DFT results

* KInS (Cmcm), (001) surface, 15.0 Å film: TM (remark: doubtful: it includes the strain energy of another functional's geometry) surface energy γ 0.25 J/m2
* YAlCO (R-3m), (11-20) surface, 6.9 Å film: DFT-PBEsol electron affinity (EA) 2.20 eV
* Au5Ag4Al (P4/mmm), (110) surface, 4.2 Å film: PET-MAD-S 1.6 (machine-learned potential) surface energy γ 1.00 J/m2
* V4Rh5, (100)-cut slab, film thickness ~8 Å, {110}-oriented with respect to the parent cubic axes, Ru in place of the outermost Rh: DFT-r2SCAN DOS near E_F (about ±0.2 eV) 0.921 states/eV per atom
* PbSnSSe (Cm, No. 8), (010) surface plane, 6.3 Å thin film: HISS electron affinity (EA) 4.07 eV
* ZrNbSn2Te7Se (Pm, No. 6): DFT (LDA) DOS near E_F (about ±0.4 eV) 0.456 states/eV per atom
* MgSc2Ir (Fm-3m, No. 225): MACE-MPA-0 (machine-learned potential) enthalpy of formation -0.56 eV per atom
* BaLu2NiO5 (Immm, No. 71): MACE-MPA-0 (machine-learned potential) volume 13.4 Å³ per atom [experimental value: BaLu2NiO5 (Pnma): volume = 13.13 Å³/atom (diffraction)]
* Ta2Ru (P-3m1, No. 164), Nb(Ta) (next to 5 Ru and 3 Ta), on 1 of 24 sublattice sites: r2SCAN+SOC DOS near E_F (about ±0.4 eV) 0.438 states/eV per atom
* Sb2Ge2O7 (C2/m, No. 12): revTPSS hole effective mass m_h* harmonically averaged over directions 1.262 m0
* Sn3BiTe4 (R-3m, No. 166), (10-10) surface plane, 6.6 Å thin film: DFT (LDA) (remark: doubtful) work function Φ 4.35 eV
* Pd6SiSb2 (P-62m, No. 189), (10-10) surface plane, 12.1 Å thin film: DFT (LDA) work function Φ 4.83 eV
* Cs2HgClBr3 (Immm): PET-OMAD-S+D3(BJ) (machine-learned potential) lowest optical phonon frequency at Γ (imaginary shown as negative) 30.60 1/cm
* ordered In0.4Ga0.6P0.8As0.2 (Imm2, No. 44), (100) surface plane, 8.0 Å thin film: HISS valence band maximum below the vacuum level 5.82 eV
* Ba2CuN2 (I4/mmm, No. 139), (100) surface plane, 8.0 Å thin film: TASK work function Φ 0.84 eV
* V2IrC (P6_3/mmc, No. 194): DFT-PBEsol volume 11.2 Å³ per atom
* ordered Ta1.5Nb0.5O5 (Cm, No. 8), N(O) (site 8 of 8), 5% N doping: LAK total spin magnetic moment of the cell 1 μB, maximum site-projected spin moment 0.566 μB
* Mg2CoIrSn2 (P-4m2): DFT-r2SCAN DOS near E_F (about ±0.4 eV) 0.448 states/eV per atom, shear modulus (VRH average) 36.71 GPa, isotropic Young's modulus in the Voigt–Reuss–Hill (VRH) scheme 96.67 GPa, mixing energy relative to MgCoSn and MgIrSn in the P4/nmm structure 8.348 meV atom⁻¹, VRH Poisson's ratio 0.317
* NiNbO4 (I4_1md, No. 109): PBEsol+DMFT maximum long-time d-shell magnetic moment in the paramagnetic phase 0.855 μB, largest unscreened (instantaneous) d-shell local moment 1.383 μB
* AgCu3 (P4/mmm, No. 123), (110) surface plane, 5.7 Å thin film: HSE03 (remark: doubtful: it includes the strain energy of another functional's geometry) surface energy γ 1.14 J/m2
* NbNiCuAl (I-4m2): BLYP DOS near E_F (about ±0.4 eV) 0.592 states/eV per atom
* CaCu8As4 (I4/m, No. 87), (101) surface plane, 7.1 Å thin film: DFT (LDA) calculated E_g 0.00 eV
* ThSi2-type YSi2 (I4_1/amd, No. 141), Ag(Y), on 1 of 18 sublattice sites: PET-OMat-S (machine-learned potential) substitutional energy 3.66 eV
* Li4Ba3Bi4 (C2/m, No. 12): r2SCAN+SOC DOS near E_F (about ±0.4 eV) 0.140 states/eV per atom